First-principles data

Calculations on monoclinic indium orthoniobate (under +1.5% shear between [100] and [010]) with hybrid DFT (HSE06) (remark: without LO-TO splitting) yield a top zone-centre optical mode of 825 cm^-1. Measurements on unstrained InNbO4 (P2/c) find a highest zone-centre phonon of 817 cm⁻¹ (powder, Raman spectroscopy). Calculations on ScZn2SbO6 (R3) (+3.6% uniaxial strain along [0001]) with DFT-PBEsol yield a theoretical electronic band gap of 2.4 eV. Calculations on Ga2AlAsSb2 (I-4m2) with DFT-PBEsol (remark: without LO-TO splitting) yield a top zone-centre optical mode of 265 cm^-1. With AM05, we obtain for CsRbCaCl4 (I4mm) (+1.2% equibiaxial strain in (001)) a strain energy per atom of 1.090 meV per atom and a mean in-plane stress σ_∥ (positive = tensile) of 0.437 GPa. With DFT-PBEsol, we obtain for LaCuOTe (P4/nmm) a theoretical electronic band gap of 1.1 eV. Experiment gives it a band gap of 2.3 eV (ZrCuSiAs type, direct). With evGW0@r2SCAN, we obtain for CdPb2S3 (Immm) (+1.6% equibiaxial strain in (001)) a theoretical electronic band gap of 1.3 eV. With hybrid DFT (HSE06), we obtain for Mo3S2Se4 (P-3m1) a theoretical electronic band gap of 0.0 eV. With DFT (r2SCAN), we obtain for Mg9InSi2 (P4/mmm) an average volume per atom of 20 Å³/atom. Calculations on Ta3Mo5 (P4mm) with LAK (remark: doubtful: it includes the strain energy of another functional's geometry) yield a ΔE_f of -0.1 eV/atom. Calculations on Ba2AlO3Br (P4/nmm) with r2SCAN+D3(BJ) yield a harmonic mean of the directional hole effective masses of 1.564 mₑ. With PET-OMat-S+D3(BJ) (machine-learned potential), we obtain for silver thioaluminate (AgAlS2) (R-3m) an average volume per atom of 19 Å³/atom. As measured, AgAlS2 (P3m1) has a volume of 18.14 Å³/atom (diffraction). Calculations on HfSn2GeO8 (Immm) with DSH yield a theoretical electronic band gap of 4.5 eV. Calculations on SnVGe2 (Pmc21) (fixed SnSiGe2 cell) with DFT-PBEsol yield a DOS near E_F (about ±0.2 eV) of 0.867 states/eV per atom, a DOS spin polarization near E_F of 24.79 % and a largest local magnetic moment (spin contribution) of 0.910 μ_B. With hybrid DFT (HSE06), we obtain for In3NPSb (P1) a theoretical electronic band gap of 0.0 eV. With MACE-MPA-0 (machine-learned potential), we obtain for LuOH (R-3m) a frequency of the lowest Γ-point optical mode (negative values denote imaginary frequencies) of 97.77 cm^-1. With TM, we obtain for VMoP2 (Imm2) an average volume per atom of 14 Å³/atom. With hybrid DFT (HSE06), we obtain for Ta4Ru3Al (P4/mmm) a theoretical electronic band gap of 0.0 eV. With hybrid DFT (HSE06), we obtain for CsAgSe (P63/mmc) a ΔE_f of -0.8 eV/atom. With DFT-PBEsol, we obtain for Hf3ZrGeSi (C2) a DOS near E_F (about ±0.4 eV) of 0.507 states/eV per atom, a maximum phonon frequency at Γ (simulation cell) of 334.7 cm^-1 and an enthalpy of mixing ΔH_mix from the I422 end members Hf4GeSi and Zr4GeSi of 1.472 meV per atom. With DFT-PBEsol, we obtain for SrPbCu2P2 (P-3m1) a DOS near E_F (about ±0.2 eV) of 0.291 states/eV per atom, a Hill-averaged shear modulus G_H of 36.78 GPa, an E_VRH of 95.53 GPa, a C11 of 146.9 GPa, a C12 of 57.10 GPa and a C13 of 54.88 GPa. Calculations on KInO2 (P63/mmc) with optPBE-vdW yield a C33 of 157.8 GPa, a C44 of 36.63 GPa, a VRH Poisson's ratio of 0.274, a longitudinal acoustic velocity (polycrystalline average) of 5.431 km/s, a polycrystalline transverse sound velocity of 3.029 km/s and a Debye temperature from elastic constants of 406.5 K. With HISS, we obtain for CsNaK2I4 (P2/m) an average volume per atom of 46 Å³/atom. Calculations on WPtNi2 (I-4m2) with r2SCAN+rVV10 yield an average volume per atom of 13 Å³/atom. With PET-MAD-S 1.6 (machine-learned potential), we obtain for AcKSe2 (R-3m) (-1% biaxial strain in the (0001) plane) an average volume per atom of 33 Å³/atom. With WC, we obtain for BaPdZnGa (R3m) a DOS near E_F (about ±0.2 eV) of 0.536 states/eV per atom and a ⟨v_F⟩ of 5.497 10⁵ m/s. Calculations on Al2PSb (Pmc21) (+1% equibiaxial strain in (001)) with DFT-PBEsol yield an average volume per atom of 25 Å³/atom. With TASK, we obtain for half-Heusler HfPdSn (F-43m) (+2.4% biaxial strain in the (111) plane) a theoretical electronic band gap of 0.3 eV. With DFT-PBEsol, we obtain for Ga3AlAsBi3 (Pmm2) a Debye temperature from elastic constants of 205.1 K. With DFT-PBEsol, we obtain for Ag2CdGeSe3Te (Cm) (+1.6% biaxial (010) strain at constant perpendicular cell length) (remark: without LO-TO splitting) a top zone-centre optical mode of 244 cm^-1. With DFT-PBEsol, we obtain for Li6AsBi (P-6m2) (remark: doubtful: the gap is so narrow that the bands may be inverted) a harmonic mean of the directional hole effective masses of 0.281 mₑ. With PET-OMat-S+D3(BJ) (machine-learned potential), we obtain for Cu2CdGeTe4 (I-42m) (-0.8% uniaxial strain along [001]) (remark: without LO-TO splitting) a top zone-centre optical mode of 229 cm^-1. Calculations on RbMgBi (P4/nmm) with DFT-PBEsol yield a C13 of 11.53 GPa, a C33 of 28.07 GPa, a C44 of 9.22 GPa, a VRH Poisson's ratio of 0.237, a longitudinal acoustic velocity (polycrystalline average) of 2.708 km/s and a polycrystalline transverse sound velocity of 1.589 km/s.